Calculations on Li2ZnGeS4 in I-42m with HSE06 yield a volume per atom of 19.8 Å³ per atom. Experimentally, Li2ZnGeS4 (Pc) has a volume of 19.84 Å³/atom (296 K, diffraction).
Calculations on tetragonal zircon BiVO4 in I41/amd (-0.8% biaxial strain in the (100) plane) with MACE-MPA-0 (machine-learned potential) yield a volume per atom of 14.6 Å³ per atom. When unstrained BiVO4 (I41/amd) is measured, the volume is 14.63 Å³/atom (diffraction).
With rVV10, we obtain for Ta$_{3}$W$_{2}$CN$_{4}$ in P3m1, No. 156 a volume per atom of 11.0 Å³ per atom.
Calculations on Sc$_{3}$UCo$_{6}$Ge$_{2}$ in P3m1, No. 156 (+2% (0001) biaxial strain) with r2SCAN yield a volume per atom of 14.3 Å³ per atom.
Calculations on bismuth ruthenium scandium oxide (Bi2RuScO6) in P4/mmm with r2SCAN yield a volume per atom of 12.8 Å³ per atom.
Calculations on FeCoPtNi in Pmmm (+1% biaxial strain in the (001) plane) with PET-OMat-S (machine-learned potential) yield a volume per atom of 12.5 Å³ per atom.
With r2SCAN, we obtain for Ga6N2P3Sb in Pm a volume per atom of 18.0 Å³ per atom.
With MEAM (force field), we obtain for Fe5Pt3 in I-4m2 (at 6 GPa) a volume per atom of 12.7 Å³ per atom.
With r2SCAN, we obtain for Sc$_{5}$PdIn$_{4}$ in P4/mmm, No. 123 a volume per atom of 21.5 Å³ per atom.
With vdW-DF-cx, we obtain for Sn$_{2}$PbCdS$_{4}$ in Cmmm, No. 65 a volume per atom of 23.7 Å³ per atom.
With SevenNet-l3i5 (machine-learned potential), we obtain for VSn in P6/mmm, No. 191 (+1% (10$\bar{1}$0) biaxial strain) a volume per atom of 20.1 Å³ per atom.
Calculations on VAg5 in P2/m (at 1.5 GPa) with r2SCAN yield a volume per atom of 17.0 Å³ per atom.
With PBEsol+D3(BJ), we obtain for carbon ditelluride (CTe$_{2}$) in P4$_{2}$/mnm, No. 136 a volume per atom of 28.0 Å³ per atom.
Calculations on Nb$_{6}$Fe$_{7}$ in R$\bar{3}$m, No. 166 (at 4 GPa) with MEAM (force field) yield a volume per atom of 14.1 Å³ per atom.
With PBEsol, we obtain for C$_{13}$H$_{11}$Br$_{2}$N$_{2}$Sb in Cm, No. 8 (+1.6% (001) biaxial strain) a volume per atom of 13.5 Å³ per atom. In the lab, unstrained C13H11Br2N2Sb (Cm) shows a volume of 12.23 Å³/atom (120 K, diffraction).
Calculations on B7N5P2 in R3m (-0.75% biaxial strain in the (11-20) plane) with SevenNet-0 (machine-learned potential) yield a volume per atom of 7.4 Å³ per atom.
With SOGGA, we obtain for mitrofanovite Pt3Te4 in R-3m (at 0.5 GPa) a volume per atom of 22.5 Å³ per atom. Experimentally, Pt3Te4 (R-3m) at ambient pressure has a volume of 23.21 Å³/atom (diffraction).
Calculations on Ge$_{6}$Se$_{5}$Te in C2/m, No. 12 with r2SCAN yield a volume per atom of 23.5 Å³ per atom.
With SevenNet-l3i5 (machine-learned potential), we obtain for Ag$_{2}$CuTiSe$_{4}$ in I$\bar{4}$, No. 82 a volume per atom of 25.4 Å³ per atom.
With revTPSS, we obtain for Ag3P11 in Cm (at 3 GPa) a volume per atom of 19.3 Å³ per atom. Experiment gives Ag3P11 (Cm) at ambient pressure a volume of 20.31 Å³/atom (diffraction).
With MACE-MPA-0 (machine-learned potential), we obtain for Pb2SeS in P4/mmm (-1.5% biaxial strain in the (001) plane) a volume per atom of 28.1 Å³ per atom.
With r2SCAN, we obtain for NiAu2 in I4/mmm a volume per atom of 15.2 Å³ per atom.
With rev-vdW-DF2, we obtain for TaW$_{3}$Se$_{8}$ in P$\bar{6}$m2, No. 187 a volume per atom of 21.0 Å³ per atom.
With PET-MAD-S 1.6 (machine-learned potential), we obtain for Ag$_{2}$GaSbSe$_{4}$ in Cmme, No. 67 a volume per atom of 22.3 Å³ per atom.